Computed values

| compound | space group | case | functional | remark | result | measured |
|---|---|---|---|---|---|---|
| NbTaTi2N4 | R3m | +1.6% (0001) biaxial strain | r²SCAN | - | εzz (z normal to the (0001) plane) -1.566 % | - |
| Pb4Zn4CoY2 | Pmm2 | - | GGA-PBEsol | - | D(E) averaged from about 0.4 eV below to about 0.4 eV above EF 0.503 states/eV per atom | - |
| SiGe | Pmm2 | (001) in-plane biaxial strain of +2.4%, no out-of-plane cell relaxation | PET-OMat-S (machine-learned potential) | without LO-TO splitting | highest Γ-point phonon frequency 433 cm^-1 | Si0.5Ge0.5 (diamond-type random alloy, Fd-3m): highest zone-centre phonon 490 cm⁻¹ (film, 300 K, Raman scattering) |
| tetragonal YOCl | P4/nmm | - | GGA-PBE | - | unit-cell parameter a 3.909 Å; lattice parameter c 6.757 Å; density 4.515 g/cm3; ⟨dNN⟩ 2.531 Å; shortest O–X distance (X in the first shell) 2.251 Å; first-shell O bond distance (max.) 2.251 Å | a = 3.895, c = 6.584 Å (powder X-ray diffraction) |
| SnCu2GeO6 | R3 | - | MACE-MPA-0 (machine-learned potential) | - | cell volume per atom 11.0 Å³/atom | - |
| FeNi | C2/m | +0.75% (100) biaxial strain | LDA | - | D(E) averaged from about 0.2 eV below to about 0.2 eV above EF 0.897 states/eV per atom; average Fermi velocity 2.951 10⁵ m/s; spin polarisation of the electronic states near the Fermi level -62.09 %; largest local magnetic moment (spin contribution) 2.638 Bohr magnetons | unstrained Fe0.5Ni0.5 (alloy, Fm-3m): ordered moment 2.54 μB (single crystal, for Fe, 300 K, disordered, neutron scattering) |
| AlCl3 | C2/m | (001) in-plane biaxial strain of -2.25%, no out-of-plane cell relaxation | HSE06@PBE | - | calculated min. direct gap 6.643 eV | - |
| Cu2Ni3Co2 | R3m | -3% (0001) biaxial strain | EAM (force field) | - | ΔE vs. the undeformed cell 24.56 meV atom⁻¹; avg. in-plane stress (+ = tension) -12.64 GPa | - |
| TaAlO4 | Cmmm | - | GGA-PBE | - | cell volume per atom 10.6 Å³/atom | TaAlO4 (C2/m): volume 11.73 Å³/atom (diffraction) |
| Ni9CoFeMn | P4mm | - | GGA-PBEsol | - | net magnetic moment μ 1.10 μB per atom | - |
| GeSi5N8 | I-4 | -3% (001) biaxial strain | GGA-PBE | - | avg. in-plane stress (+ = tension) -9.965 GPa | - |
| BaTiO3 | Amm2 | -1.2% biaxial strain in the (001) plane | PET-MAD-S 1.6 (machine-learned potential) | - | cell volume per atom 12.8 Å³/atom | unstrained BaTiO3 (Amm2): volume 12.87 Å³/atom (diffraction) |